{"formula": "Cd2Al2SiGeO8F2", "sg": "C2", "case": "-0.8% uniaxial strain along [010]", "xc": "DSH", "calculated E_g^dir [eV]": 6.277}
{"formula": "V4AuAsO2", "sg": "P-6m2, no. 187", "case": "cell parameters taken from Ti4AuAsO2", "xc": "PBEsol+U", "density of states N(E) averaged over approximately E_F ± 0.2 eV [states/eV per atom]": 1.015}
{"formula": "Ti3Pt2Ni", "sg": "P21/m, no. 11", "xc": "hybrid DFT (HSE06)", "remark": "doubtful: it relaxed to a cell whose proportions differ from the given one's by over 8%", "density of states N(E) averaged over approximately E_F ± 0.4 eV [states/eV per atom]": 0.420}
{"formula": "C2H6Zn", "sg": "P21/c, no. 14", "case": "at p = 2 GPa", "xc": "HSE12", "CBM effective mass [m₀]": 0.93}
{"formula": "C6H11NS5", "sg": "P1, no. 1", "xc": "rVV10", "formation energy per atom [eV per atom]": -0.09}
{"formula": "MgHf2B6", "sg": "P6/mmm, no. 191", "xc": "SCAN", "density of states N(E) averaged over approximately E_F ± 0.2 eV [states/eV per atom]": 0.154}
{"formula": "Bi2GeO5", "sg": "Cmc21, no. 36", "case": "biaxially strained by +1% in the (100) plane", "xc": "DFT (r2SCAN)", "maximum first-shell bond length around oxygen [Å]": 2.788, "strain perpendicular to the (100) plane [%]": -0.766}
{"formula": "InGaAl5P7", "sg": "R3m", "xc": "DFT (r2SCAN)", "bulk modulus B_0 [GPa]": 86}
{"formula": "thiourea (CH4N2S)", "sg": "Pnma, no. 62", "case": "at p = 6 GPa", "xc": "r²SCAN+D3(BJ)", "cell volume per atom [Å³ per atom]": 8.3, "observed": "CH4N2S (Pnma) at ambient pressure: volume 11.27 Å³/atom (diffraction)"}
{"formula": "CH6BF4N3", "sg": "R3m, no. 160", "case": "at p = 2 GPa", "xc": "HSE06+D3", "cell volume per atom [Å³ per atom]": 8.2, "observed": "CH6BF4N3 (R3m) at ambient pressure: volume 9.73 Å³/atom (diffraction)"}
{"formula": "Fe3Pt4Cu", "sg": "P4/mmm, no. 123", "xc": "DFT (r2SCAN)", "density of states N(E) averaged over approximately E_F ± 0.2 eV [states/eV per atom]": 0.589, "spin polarization near the Fermi level [%]": -50.43, "isotropic shear modulus μ (Hill approximation) [GPa]": 81.46, "aggregate Young's modulus Y (VRH) [GPa]": 217.0, "C11 [GPa]": 366.1, "C12 [GPa]": 105.7}
{"formula": "HfV2Ta6C6", "sg": "Immm, no. 71", "case": "biaxially strained by -2.4% in the (010) plane", "xc": "DFT (r2SCAN)", "cell volume per atom [Å³ per atom]": 12.2}